First-principles data

When the GeS (103) surface (space group P4/nmm) (terminated by S over Ge and S, from the bulk band edges) is calculated with hybrid DFT (HSE06), the ionization potential (IP) is 4.69 eV. Experimentally, GeS (orthorhombic layered, Pnma) has an ionisation energy of 5.74 eV (XPS).
When the (100) surface of Gd2ZrO5 (space group Cmcm) (ending in Gd2ZrO5 over Gd2ZrO5) is calculated with DFT (r2SCAN), the Gd magnetic moment (topmost sites, within atomic spheres) is 6.81 μB.
When C38-type MnAlGe is calculated with DFT (r2SCAN), the net spin moment is 0.80 μB per atom. In the lab, it shows a net moment of 0.567 μB/atom (extrapolated to 0 K, by magnetisation measurements, on a single crystal).
When the CaIr3Si7 (10-11) surface (space group R-3c) (terminated by IrSi over Ca and, on the other side, terminated by Si over Si and IrSi) is calculated with DFT (r2SCAN), the γ_avg is 1.72 J/m2 and the mean tensile surface stress averaged over in-plane directions is 0.7 N/m.
When the (10-14) surface of MnSnF6 (space group R-3) (ending in F over F, from the bulk band edges) is calculated with r²SCAN+U, the ionization potential (IP) is 8.12 eV.
We ran DFT (r2SCAN) on the SrEr2O4 (001) surface (space group Pnma) (terminated by O over O and Sr) (remark: 4f levels left out) and found that its filled surface-state position with respect to the VB maximum is 0.27 eV, its E_CBM − ESS (lowest unoccupied surface state) is 0.55 eV and its directionally averaged tensile surface stress is -0.3 N/m.
We ran r²SCAN with HSE06 band edges on Ti on Ta's site in Ba4Ta2O9 (space group P63/m) and found that its 300 K emission peak width (FWHM) for capture of a CBM electron by the 0 charge state is 0.68 eV.
When the Rb2ZrF6 (10-10) surface (space group P-3m1) (terminated by RbF over 2 F) is calculated with DFT (r2SCAN), the outward relaxation of surface F atoms relative to the slab center is -0.02 Å and the outward relaxation of surface Rb atoms relative to the slab center is -0.24 Å.